Simulation summary

crystal  symmetry  system  measured  method  volume per atom [A^3/atom]
LaNbGe3  P63/mmc  -  -  DFT-r2SCAN  20.8
Ba3IrO5  Immm, no. 71  -  -  DFT-r2SCAN  16.7
CaNi2Zn3  P6/mmm, no. 191  -  -  DFT-r2SCAN  15.4
defect chalcopyrite cadmium gallium selenide  -  -  volume = 25.28 Å³/atom (diffraction)  r2SCAN+rVV10  25.5
Cd3In2S6  R3, no. 146  -  -  r2SCAN+rVV10  25.7
Eu3CdO  Pm-3m, no. 221  -  -  DFT-r2SCAN  25.6
Bi2FeO6  P321, no. 150  -  -  r2SCAN+U  12.9
HfZrC  C2/m, no. 12  -  -  DFT-r2SCAN  16.8
SnGe7Te8  Fm-3m  -  -  r2SCAN+rVV10  26.9
Sb8Se3  R-3m  -  -  rev-vdW-DF2  29.4
AgIn2AsSe2  Cm, no. 8  -  -  r2SCAN+rVV10  27.9
rock-salt SrO  Fm-3m  -  volume = 14.99 Å³/atom (diffraction)  r2SCAN+rVV10  17.0
NiGaCrO4  P4122, no. 91  -  -  r2SCAN+U  10.1
TiV2O6  Cm  -  -  r2SCAN+U  10.9
Cd2OS  I-42d, no. 122  -  -  r2SCAN+U  20.3
MnNiSi2  P21, no. 4  -  -  DFT-r2SCAN  11.3
MnRh4Ge2  R-3m, no. 166  -  -  DFT-r2SCAN  14.5
CoIr3  I4/mmm  -  -  DFT-PBEsol  13.2
CuScSe2  C2/m, no. 12  -  -  r2SCAN+rVV10  20.4
Fe3Rh4Al  P4/mmm, no. 123  -  -  DFT-r2SCAN  13.3
Ba8V7O22  R-3m, no. 166  -  volume = 14.90 Å³/atom (diffraction)  DFT-r2SCAN  15.0
ZrMnAl  Amm2, no. 38  -  -  DFT-r2SCAN  17.3
Ba2ScCl7  P21, no. 4  -  -  r2SCAN+rVV10  27.5
Ca3Sn2O7  Cmcm, no. 63  -  -  DFT-r2SCAN  13.1
Mo5As4  I4/m, no. 87  -  -  DFT-r2SCAN  16.9
Pb4Se3S  P4/mmm  -  -  r2SCAN+rVV10  28.3
ZrMn6Ga2Sn4  P6/mmm, no. 191  -  -  DFT-r2SCAN  18.0
Ti2InN MAX phase  -  without spin polarization  -  DFT-r2SCAN  14.3
Zn3MnCr8Se16  R3m, no. 160  -  -  DFT-r2SCAN  21.1
BaNb4O6  P4/mmm, no. 123  -  -  DFT-r2SCAN  13.1
Na4TiO4  P-1  -  -  DFT-r2SCAN  13.8
Eu2IrGa3  Cm, no. 8  -  Eu2IrGa3 (P63/mmc): volume = 20.23 Å³/atom (293 K, diffraction)  DFT-r2SCAN  21.5